r2SCAN+D3(BJ) gives YLu3B4 (space group Cm) a mean density of states in a window of roughly ±0.4 eV centred on EF of 0.551 states/eV per atom and a ΔH_mix relative to YB (Cmcm) and LuB (Cmcm) of 4.566 meV per atom.

DFT (PBEsol) predicts that Hf2BSe (space group P6_3/mmc) (lattice parameters set to Hf2CSe values) has a 300 K lattice-scattering resistivity in the basal plane of 20.53 μΩ cm, a ρc (phonon-limited, 300 K) of 39.61 μΩ cm, a λep of 0.387 and an electron mean free path at 300 K of 6.068 nm.

r2SCAN meta-GGA predicts that ZnSiAs2 (space group Pna21) has an enthalpy of formation of -0.3 eV per atom. In experiments on ZnSiAs2 (I-42d), the formation enthalpy is -92.9 kJ/mol.

HSE06 hybrid DFT gives Hf4CuGa (space group I422) (remark: without LO-TO splitting) a highest-frequency Γ mode without LO–TO splitting of 283 cm⁻¹.

DFT (PBEsol) gives GeSn2 (space group P3m1) (+1.5% [0001] uniaxial strain) a mean density of states in a window of roughly ±0.4 eV centred on EF of 0.161 states/eV per atom, a strain energy of 1.706 meV per atom and a stress along the uniaxial loading direction (positive for tension) of 1.051 GPa.

BEEF-vdW predicts that InAlCl6 (space group C2) has a lowest Γ-point phonon frequency excluding acoustic modes (imaginary reported as negative) of 78.42 cm⁻¹.

HSE06+D3(BJ) gives GaAlO3 (space group R3m) (under 0.5 GPa) a computed smallest valence-to-conduction band gap at the same k-point of 3.656 eV. In experiments on GaAlO3 (alloy, R-3c), the band gap is 6.45 eV (film, XPS energy-loss onset).

DFT-LDA predicts that B2 iron monosilicide (+2% (110) biaxial strain, out-of-plane dimension fixed) (remark: doubtful: the average over energy may be far from the value at the Fermi level itself, and can even change the other way) has a mean density of states in a window of roughly ±0.2 eV centred on EF of 0.378 states/eV per atom.

DFT-LDA predicts that Ba3AlO (space group Pm-3m) has an enthalpy of formation of -1.2 eV per atom.

r2SCAN meta-GGA predicts that Ni3CuAl4 (space group P4/mmm) has a computed VBM–CBM gap of 0.0 eV.

MACE-MPA-0 (machine-learned potential) gives Hg2SnGeP4 (space group I-4) a G_VRH of 22.30 GPa, a Hill Young's modulus EH of 60.13 GPa, a single-crystal elastic constant C11 of 87.86 GPa, a single-crystal elastic constant C12 of 57.09 GPa, a single-crystal elastic constant C13 of 54.65 GPa and a single-crystal elastic constant C33 of 86.10 GPa.

SOGGA predicts that ReAlSi (space group I4mm) has an enthalpy of formation of -0.6 eV per atom.

DFT (PBEsol) predicts that Y4PSb3 (space group Cmmm) (remark: without LO-TO splitting) has a highest-frequency Γ mode without LO–TO splitting of 234 cm⁻¹.

TPSS gives rock-salt zinc monoxide (under uniaxial strain of +1% in the [001] direction, other dimensions fixed) a computed VBM–CBM gap of 0.8 eV. Experiment gives unstrained ZnO (wurtzite, P63mc) a band gap of 3.44 eV (low temperature).

DFT (PBEsol) gives AlB2N2P (space group I-4m2) (+3% [110] uniaxial strain) an average volume per atom of 9 Å^3/atom.

r2SCAN meta-GGA gives CsLiGeF6 (space group P312) a lowest Γ-point phonon frequency excluding acoustic modes (imaginary reported as negative) of 50.40 cm⁻¹, an average electronic part of the relative permittivity of 1.931, a n∞ (orientational average) of 1.390 and an optical birefringence (extraordinary minus ordinary) of 0.011.

SCAN+rVV10 predicts that Al2Ti4O11 (space group P-1) has a mh* (harmonic average over directions) of 4.211 m0.

HISS gives Ge3Ga3Sb3SeS2 (space group P31m) (+1% [11-20] uniaxial strain) a computed smallest valence-to-conduction band gap at the same k-point of 1.048 eV.

LAK gives Pt6MgAl (space group Fm-3m) an average volume per atom of 15 Å^3/atom.

HSE06 hybrid DFT predicts that Fe7Al2 (space group P-3m1) (under biaxial strain of +3.6% in the (0001) plane) has a net magnetic moment μ of 2.2 Bohr magnetons per atom.

DFT (PBEsol) gives BaCaZn (space group P4/nmm) an incompressibility of 20 GPa.

DFT (PBEsol) gives cadmoselite (cadmium(II) selenide) (under 2 GPa) an average volume per atom of 27 Å^3/atom. In the lab, CdSe (P63mc) at ambient pressure shows a volume of 28.05 Å³/atom (diffraction).

r2SCAN meta-GGA predicts that hcp Au (space group P63/mmc) has a lowest Γ-point phonon frequency excluding acoustic modes (imaginary reported as negative) of 37.50 cm⁻¹.

PBEsol+SOC predicts that VCrO2 (space group R-3m) (lattice parameters set to VMoO2 values) has a mean density of states in a window of roughly ±0.2 eV centred on EF of 0.711 states/eV per atom, a largest local spin magnetic moment μ_spin of 2.615 μB and a largest orbital moment magnitude on any atom of 0.018 μB.